First-principles data

chromium(III) nitride (CrN) (space group I4/mmm) (under biaxial strain of +2.4% in the (100) plane) was studied in SCAN, where its net magnetic moment μ equals 0.0 Bohr magnetons per atom.
W$_2$MoReSe$_8$ (space group P3m1) (+1% axial strain in the [1$\bar{1}$00] direction) was studied in PBE+D3(BJ), where its net magnetic moment μ equals 0.0 Bohr magnetons per atom.
When MnBi (P63/mmc) is measured, the net moment is 2.05 μB/atom (at 5 K, by magnetometry, on a single crystal). manganese bismuthide (MnBi) (space group P6$_3$/mmc) (ε$_{biax}$ = -2.25% in the (11$\bar{2}$0) plane, all other strains zero) was studied in AM05, where its net magnetic moment μ equals 1.7 Bohr magnetons per atom.
Within PBE+D3(BJ), VHfSSe$_3$ (space group P3m1) (-1% axial strain in the [11$\bar{2}$0] direction) is found to have a net magnetic moment μ of 0.2 Bohr magnetons per atom.
barium manganese arsenide (BaMn$_2$As$_2$) (space group I4/mmm) (under biaxial strain of +3% in the (110) plane) was studied in PBEsol, where its net magnetic moment μ equals 0.0 Bohr magnetons per atom.
Within PBE, MnFePd$_2$ (space group Pmmm) is found to have a net magnetic moment μ of 0.0 Bohr magnetons per atom.
Within optB88-vdW, CoPdNi (space group P3m1) is found to have a net magnetic moment μ of 0.9 Bohr magnetons per atom.
La$_2$MnSnO$_6$ (space group C2/m) (+2% uniaxial deformation along [100], cell otherwise fixed) was studied in PBEsol, where its net magnetic moment μ equals 0.5 Bohr magnetons per atom.
A sheet of VS2 (+1% biaxial strain in its plane) was studied in PBEsol+U, where its net magnetic moment μ equals 0.3 Bohr magnetons per atom.
Within PBEsol, dicobalt silicate (Co$_2$SiO$_4$) (space group Fd$\bar{3}$m) (ε$_{biax}$ = +2.4% in the (110) plane, all other strains zero) is found to have a net magnetic moment μ of 0.9 Bohr magnetons per atom.
Within PBE+U, Co$_5$B$_3$O$_9$F (space group Cm) is found to have a net magnetic moment μ of 0.2 Bohr magnetons per atom.
CaMnF$_4$ (space group I4/mcm) (under biaxial strain of +2.4% in the (001) plane) was studied in PBEsol, where its net magnetic moment μ equals 0.8 Bohr magnetons per atom.
Co3Pt2Cu3 (space group P4mm) (+5.4% shear strain between [001] and [110]) was studied in LDA, where its net magnetic moment μ equals 0.7 Bohr magnetons per atom.
MnFePtCo$_5$ (space group Pmmm) (+1% axial strain in the [010] direction) was studied in PBE, where its net magnetic moment μ equals 1.8 Bohr magnetons per atom.
SnReS4 (space group P3m1) was studied in LDA, where its net magnetic moment μ equals 0.1 Bohr magnetons per atom.
As measured, NiCrP (Pnma) has a saturation moment per atom of 0.272 μB (polycrystal, 4.2 K, SQUID magnetometry). NiCrP (space group P-62m) was studied in PBE, where its net magnetic moment μ equals 0.4 Bohr magnetons per atom.
CuZn6O7 (space group Imm2) was studied in LDA, where its net magnetic moment μ equals 0.0 Bohr magnetons per atom.
In experiments on CrGeTe3 (R-3), the net moment is 0.6 μB/atom (roughly, at 2 K, by SQUID magnetometry, on a single crystal). Within LDA, chromium germanium tritelluride (CrGeTe$_3$) (space group R$\bar{3}$) is found to have a net magnetic moment μ of 0.6 Bohr magnetons per atom.
Within PBE, Sr$_2$RuNbO$_6$ (space group C2/m) (+1% axial strain in the [010] direction) is found to have a net magnetic moment μ of 0.1 Bohr magnetons per atom.
NaLiMn$_2$S$_4$ (space group Pmm2) (ε$_{biax}$ = +1% in the (001) plane, all other strains zero) was studied in PBE (remark: not the ground state), where its net magnetic moment μ equals 1.0 Bohr magnetons per atom.
KNaMn$_4$O$_8$ (space group Pmmn) was studied in r²SCAN, where its net magnetic moment μ equals 1.0 Bohr magnetons per atom.
Mn$_2$FePtPd$_4$ (space group Pmm2) (lattice fixed to that of Mn$_2$FePtNi$_4$) was studied in PBE, where its net magnetic moment μ equals 1.1 Bohr magnetons per atom.
Within LDA, sidorenkite (Na$_3$MnCPO$_7$) is found to have a net magnetic moment μ of 0.4 Bohr magnetons per atom.
Within PW91, GaVTe$_4$ (space group P2/m) (-0.5% axial strain in the [001] direction) is found to have a net magnetic moment μ of 0.0 Bohr magnetons per atom.